We ran DFT (PBEsol) on AlFe2Mn [I4/mmm] and found that its mean atomic volume is 11 Å3/atom. When Zr2TiNbC2Si2 [Pmm2] (+1.6% biaxial strain in the (010) plane) is calculated with DFT (PBEsol), the mean atomic volume is 15 Å3/atom. When alpha-V2O5 [Pmmn] is calculated with PET-OMat-S (machine-learned potential) (remark: doubtful: it relaxed to a cell whose proportions differ from the given one's by over 8%), the mean atomic volume is 14 Å3/atom. Experimentally, it has a volume of 12.65 Å³/atom (diffraction). When W2MoReSe8 [P3m1] (-1% uniaxial strain along [1-100]) is calculated with PBE+D3(BJ), the mean atomic volume is 19 Å3/atom. We ran rev-vdW-DF2 on BN [P-6m2] (+0.8% (0001) biaxial strain) and found that its mean atomic volume is 9 Å3/atom. When unstrained BN (F-43m) is measured, the volume is 5.91 Å³/atom (diffraction). When Er2GeFe2S7 [P-421m] is calculated with DFT (PBE), the mean atomic volume is 22 Å3/atom. We ran DFT (PBEsol) on ZnGeAs2 [R3m] and found that its mean atomic volume is 23 Å3/atom. When ZnGeAs2 (I-42d) is measured, the volume is 22.40 Å³/atom (diffraction). We ran SevenNet-l3i5+D3(BJ) (machine-learned potential) on BiSbO4 [Cmmm] (under 12 GPa pressure) and found that its mean atomic volume is 13 Å3/atom. Measurements on BiSbO4 (C2/c) at ambient pressure find a volume of 12.86 Å³/atom (293 K, diffraction). When MoNbTiSi6 [P2] (+0.75% (001) biaxial strain) is calculated with DFT (r2SCAN), the mean atomic volume is 14 Å3/atom. When BiSb [Fm-3m] is calculated with DFT (PBEsol), the mean atomic volume is 31 Å3/atom. We ran DFT (PBEsol) on Zr2CIn MAX phase and found that its mean atomic volume is 18 Å3/atom. When ordered Si0.5Sn0.5 [Imm2] is calculated with PET-OMAD-S (machine-learned potential), the mean atomic volume is 27 Å3/atom. When La2RuAlO6 [I4/m] (-1.2% uniaxial strain along [001]) is calculated with DFT (PBE), the mean atomic volume is 12 Å3/atom. When GaSc2Y3N6 [P3m1] is calculated with DFT (PBE), the mean atomic volume is 13 Å3/atom. When CaHfFe4 [P-6m2] (no spin) is calculated with DFT (PBEsol), the mean atomic volume is 14 Å3/atom. We ran PET-OMAD-S (machine-learned potential) on SnAgHf [P-62m] and found that its mean atomic volume is 20 Å3/atom. When Cr2NbC3 [P-62m] (under 10 GPa pressure) is calculated with DFT (r2SCAN), the mean atomic volume is 9 Å3/atom. When WGe2SiO8 [Cmm2] is calculated with PET-OMat-S (machine-learned potential), the mean atomic volume is 10 Å3/atom. We ran DFT (PBE) on Ni7Pd2Fe2Mn [Pmm2] (uniaxial [010] strain of -1.6%) and found that its mean atomic volume is 12 Å3/atom. We ran DFT (PBEsol) on CuAgCl2 [R-3m] (under 16 GPa pressure) and found that its mean atomic volume is 15 Å3/atom. When MoTaSe4 [P-6m2] (at 1.5 GPa) is calculated with rev-vdW-DF2, the mean atomic volume is 21 Å3/atom. We ran GFN1-xTB (tight binding) on ordered Sn0.25Si0.75 [P3m1] and found that its mean atomic volume is 24 Å3/atom. When GaB3SbAs3 [Ima2] is calculated with MACE-MPA-0 (machine-learned potential), the mean atomic volume is 17 Å3/atom. We ran PET-MAD-S 1.6 (machine-learned potential) on AuLaCaSi3 [Amm2] and found that its mean atomic volume is 22 Å3/atom.